First-principles data

Within HSE06, cubic NiAlGe in F$\bar{4}$3m, No. 216 (+2.4% [110] uniaxial strain) is found to have a volume of 14.7 Å³ per atom.

Within PBEsol, orthorhombic CdZn$_4$S$_3$Te$_2$ in Imm2, No. 44 is found to have a volume of 23.5 Å³ per atom.

Within SevenNet-l3i5 (machine-learned potential), hexagonal CrRh$_2$ in P6$_3$/mmc, No. 194 is found to have a volume of 13.5 Å³ per atom.

Within rVV10, ReSSe in C2/m is found to have a volume of 19.2 Å³ per atom.

triclinic gold tribromide (AuBr$_3$) in P$\bar{1}$, No. 2 was studied in vdW-DF3-opt1, where its volume equals 29.5 Å³ per atom. When AuBr3 (P21/c) is measured, the volume is 30.66 Å³/atom (diffraction).

tetragonal Zr$_2$MoPd in P4/mmm, No. 123 was studied in r²SCAN, where its volume equals 18.5 Å³ per atom.

rutile molybdenum(IV) oxide was studied in PBEsol, where its volume equals 11.2 Å³ per atom. Experiment gives MoO2 (P42/mnm) a volume of 11.02 Å³/atom (diffraction).

BaSeSO6 in R3 was studied in LDA, where its volume equals 20.1 Å³ per atom.